First-principles data

formula, symmetry, theory, mean atomic volume [Å³ per atom], experiment
Pd3Mg2Sb, C2/m, MACE-MPA-0 (machine-learned potential), 16.8, -
CdMgSSe, P3m1, DFT-r2SCAN, 25.8, -
PbSn3Te4, Cmmm, DFT-PBEsol, 31.7, -
Mg4La3Ag4, Immm, DFT-PBEsol, 24.2, -
Ga3InZn8La4, Fmm2, DFT-r2SCAN, 20.9, -
Bi8Mg4EuSr3, Amm2, DFT-HSE06, 31.8, -
WTiB2, Pmc2_1, r2SCAN+SOC, 10.3, -
FeRh4Si2, R-3m, DFT-r2SCAN, 13.6, -
Al3Ir2La2, C2/m, HISS+SOC, 20.8, -
Cu2AuTi, Fm-3m, DFT-r2SCAN, 13.9, -
RbIO2F2, Pca2_1, DFT-PBEsol, 18.6, -
PtCaGe, P2_1/c, DFT-r2SCAN, 20.7, PtCaGe (Pnma): volume = 19.59 Å³/atom (diffraction)
BiAuCs2, Cmcm, DFT-r2SCAN, 44.7, -
ordered ZrSe1.5Te0.5, Cc, rev-vdW-DF2, 27.5, -
Cu2SiSSe2, Cmc2_1, DFT-HSE06, 19.8, -
SnGe3STe3, Pm, SG4, 25.6, -